First-principles data

| compound | symmetry | case | functional | semi-local DFT electron affinity (EA) [eV] | ionization potential (semilocal DFT) [eV] | experimental value |
|---|---|---|---|---|---|---|
| (0001)-oriented MgGeTeO6 surface | P-31c | - | r²SCAN+rVV10 | 3.61 | 7.16 | - |
| (110)-oriented chalcopyrite copper aluminium diselenide surface | I-42d | - | r²SCAN+rVV10 | 3.82 | 5.34 | - |
| baddeleyite-type NbON | P21/c | (100) surface | r²SCAN+rVV10 | 5.26 | 7.22 | - |
| MgIn2Se4 | Imma | (110) surface | r²SCAN+rVV10 | 5.25 | 6.04 | - |
| (010)-oriented beta-silver metavanadate surface | Cm | - | r²SCAN+rVV10 | 4.98 | 6.65 | - |
| (100)-oriented α-germanium monosulfide surface | - | - | r²SCAN+rVV10 | 3.67 | 4.96 | GeS (Pnma): electron affinity = 4.11 eV (photoemission ionisation energy minus band gap); GeS (orthorhombic (GeS-type, Pnma)): ionisation energy = 5.7 eV (photoemission) |
| (100)-oriented CuGaI4 surface | I-4 | - | r²SCAN+rVV10 | 3.95 | 5.85 | - |